* cubic GaIn3P4 in #215: an optimally tuned hybrid with spin-orbit coupling calculated energy band gap 1.5 eV; vs experimental value: In0.75Ga0.25P (P63mc): band gap = 1.6 eV (nanostructure, 10 K, photoluminescence assigned to band-to-band emission)
* monoclinic GaRh4Si3 in #6: r2SCAN density ρ 8.49 g/cc, decomposition energy (negative if stable) 45 meV atom⁻¹, E_coh 5.60 eV per atom, electronic DOS g(EF) 0.35 per eV per atom
* chromatite (calcium chromate): r²SCAN+rVV10 static dielectric constant for point-charge screening 7.7
* monoclinic Ga5As3Te3 in #7: r2SCAN density ρ 5.45 g/cc, decomposition energy (negative if stable) 18 meV atom⁻¹, E_coh 3.10 eV per atom
* monoclinic PtLaSrAs2 in #12: r2SCAN total magnetic moment per atom 0.0 μB per atom
* trigonal HfGa5La3O14 in #150: r2SCAN self-trapped hole level depth 2.17 eV, hole self-trapping energy 0.82 eV, energy level above the VBM of a hole self-trapped on O 2.17 eV
* rhombohedral KLi3FeC6O12 in #167, neutral iron monovacancy (V_Fe), Fe-rich: r²SCAN+U formation energy 3.9 eV
* triclinic CdNaGeAs2 in #2, (100) surface: r2SCAN surface energy per unit area 0.3 J m-2